beta-BaZrF6: theory against experiment

Volume: calculated: DFT-HSE06 15.15 Å³/atom; mBEEF 15.31 Å³/atom; SCAN+rVV10 14.56 Å³/atom; PET-MAD-S 1.6 (machine-learned potential) 14.96 Å³/atom; PET-OMat-S (machine-learned potential) 15.63 Å³/atom; r2SCAN+rVV10 14.63 Å³/atom; DFT-PBEsol 14.81 Å³/atom; r2SCAN+D3(BJ)-ATM 14.85 Å³/atom; r2SCAN+D3(BJ) 14.81 Å³/atom; MS1 15.28 Å³/atom; SevenNet-l3i5+D3(BJ) (machine-learned potential) 15.45 Å³/atom; DFT-PBE 15.54 Å³/atom; MACE-MPA-0+D3(BJ) (machine-learned potential) 15.54 Å³/atom; DFT-r2SCAN 14.99 Å³/atom | measured: 15.02 Å³/atom (293 K, diffraction)